First-principles data

Task: estimate the PET-MAD-S 1.6 (machine-learned potential) result for HfWRuC in P-6m2 (remark: without LO-TO splitting).
Answer: top zone-centre optical mode 616 cm⁻¹

Task: estimate the r²SCAN result for B2 rhodium aluminide in Pm-3m, no. 221 (at a pressure of 3 GPa) (remark: without LO-TO splitting).
Answer: top zone-centre optical mode 302 cm⁻¹

Task: estimate the GFN1-xTB (tight binding) result for rock-salt titanium(IV) carbide in Fm-3m, no. 225 ([110]–[001] shear strain: +2.25%) (remark: without LO-TO splitting).
Answer: top zone-centre optical mode 382 cm⁻¹

Task: estimate the PBEsol result for wurtzite BP in P63mc (remark: without LO-TO splitting).
Answer: top zone-centre optical mode 808 cm⁻¹
As measured, BP (zinc blende, F-43m) has a highest zone-centre phonon of 794 cm⁻¹ (300 K, Raman scattering).